At the GGA-PBEsol level, Zn2HgTe3 (P1) (-1.2% strain applied along the [001] axis) shows an average volume per atom of 26.7 A^3/atom. According to GGA-PBEsol, TiMo5Ge2 (P-4m2) (at 12 GPa) has an average volume per atom of 14.1 A^3/atom. According to GGA-PBEsol, HfTiZr2Ta4Ge4 (P4mm) (-2% strain applied along the [100] axis) has an average volume per atom of 17.8 A^3/atom. At the MACE-MPA-0 (machine-learned potential) level, MnPd5 (Amm2) (+1.5% strain applied along the [100] axis) shows an average volume per atom of 15.6 A^3/atom. According to SevenNet-l3i5 (machine-learned potential), LaRu2FeO6 (R3) (under biaxial strain of -1.2% in the (0001) plane) has an average volume per atom of 11.9 A^3/atom. At the AM05 level, Cs2InSb (P2_1/m) (+0.5% strain applied along the [010] axis) shows an average volume per atom of 48.4 A^3/atom. According to HISS, BaNiGe2 (Cmcm) has an average volume per atom of 21.4 A^3/atom. When CaB2F8 (Pbca) is measured, the volume is 12.56 Å³/atom (diffraction). At the LDA level, CaB2F8 (P-3m1) shows an average volume per atom of 10.5 A^3/atom.